First-principles data

Within WC, tetragonal BaRh₂P₂ in I4/mmm is found to have a computed energy band gap of 0.0 eV. Experimentally, it has a band gap of 0 eV (a metal, no gap).